{"formula": "tetragonal scheelite BiVO4", "sg": "I41/a", "xc": "MS2", "V/N [Å³/atom]": 13, "measured": "BiVO4 (Pbcn): volume 13.44 Å³/atom (diffraction)"}
{"formula": "rutile titanium(IV) oxide", "sg": "P42/mnm", "xc": "SCAN", "V/N [Å³/atom]": 10, "measured": "volume 10.41 Å³/atom (diffraction)"}
{"formula": "alpha-TiPd", "xc": "r2SCANh", "V/N [Å³/atom]": 15, "measured": "TiPd (Pm-3m): volume 16.08 Å³/atom (diffraction)"}
{"formula": "WTe2 (tungsten(IV) telluride)", "sg": "Pmn21", "xc": "HSEsol", "V/N [Å³/atom]": 26}
{"formula": "ThOS (thorium oxide sulfide)", "sg": "P4/nmm", "xc": "DFT (LDA)", "V/N [Å³/atom]": 17, "measured": "volume 17.62 Å³/atom (100 K, diffraction)"}
{"formula": "hexagonal Laves phase zirconium dialuminide", "xc": "MS2", "V/N [Å³/atom]": 17}
{"formula": "layered perovskite Sr2RuO4", "sg": "I4/mmm", "xc": "LAK", "V/N [Å³/atom]": 14, "measured": "volume 13.60 Å³/atom (diffraction)"}
{"formula": "MnP-type nickel monosilicide", "sg": "Pnma", "xc": "revTPSS", "V/N [Å³/atom]": 12, "measured": "volume 12.10 Å³/atom (diffraction)"}